DFT results

| Compound | Space group | System | Method | Remark | Highest optical phonon frequency at Γ [1/cm] | observed |
|---|---|---|---|---|---|---|
| rhombohedral barium titanium oxide | - | - | r²SCAN+D3(BJ)-ATM | without LO-TO splitting | 536 | highest zone-centre phonon = 522 cm⁻¹ (single crystal, Raman scattering) |
| CrNi5P | P4/mmm | - | MACE-MPA-0 (machine-learned potential) | without LO-TO splitting | 372 | - |
| Mo2SnSi | R3m | - | PET-OMat-S (machine-learned potential) | without LO-TO splitting | 366 | - |
| Ti2Ni3Rh3 | R-3m | - | PET-OMat-S (machine-learned potential) | without LO-TO splitting | 286 | - |
| MnFe4Co15 | P4/mmm | - | PET-OMat-S (machine-learned potential) | without LO-TO splitting | 282 | - |
| TiNb2Pt4Al | R-3m | - | HSE06 | without LO-TO splitting | 458 | - |
| Fe7Ni | Pmmm | - | PET-OMat-S (machine-learned potential) | without LO-TO splitting | 303 | - |
| V2Mn2FeAl | Cmcm | - | PBEsol | without LO-TO splitting | 518 | - |
| carbon dioxide | P42/mnm | at 1 GPa | r²SCAN+D3(BJ) | without LO-TO splitting | 2373 | CO2 (alpha-CO2 (cubic), Pa-3): highest zone-centre phonon = 2344 cm⁻¹ (film, 65 K, infrared transmission spectroscopy) |
| Ti3Nb3Ir2 | Pmm2 | - | PBEsol | without LO-TO splitting | 332 | - |
| BeZnHg4S2Se4 | Cm | - | PET-OMat-S (machine-learned potential) | without LO-TO splitting | 485 | - |
| MnFe6Co | Pmm2 | - | PET-OMat-S (machine-learned potential) | without LO-TO splitting | 311 | - |
| vacancy-ordered double perovskite rubidium chloroplatinate | Fm-3m | +0.5% biaxial strain in the (001) plane | PBEsol | without LO-TO splitting | 338 | - |
| Pd2Ni2SnGe | C2/m | - | SevenNet-0 (machine-learned potential) | without LO-TO splitting | 247 | - |
| AuNi2InSn4 | P-3m1 | - | MACE-MPA-0 (machine-learned potential) | without LO-TO splitting | 202 | - |
| MgAu5Zn2 | I4/mmm | - | PBEsol | without LO-TO splitting | 233 | - |
| C4H10F4GeS2 | P21/c | at 3 GPa | HSE06+D3(BJ) | without LO-TO splitting | 3242 | - |
| PdCr2Te4 | C2/m | - | PET-OMat-S (machine-learned potential) | not the ground state; without LO-TO splitting | 208 | - |
| CsTl2NbTe4 | I-42m | - | PET-OMAD-S (machine-learned potential) | without LO-TO splitting | 262 | - |
| Ag5Cu3 | I4mm | - | HSE06 | without LO-TO splitting | 187 | - |
| Ge2H12Ga2N2 | P21/c | - | rVV10 | without LO-TO splitting | 3349 | - |
| WCuAl | Imma | - | EAM (force field) | without LO-TO splitting | 460 | - |
| Ga4AlAs2Sb3 | Imm2 | - | PBEsol | without LO-TO splitting | 338 | - |
| Re2Co2Pd2GaAl | P-4m2 | - | PET-OMat-S (machine-learned potential) | without LO-TO splitting | 314 | - |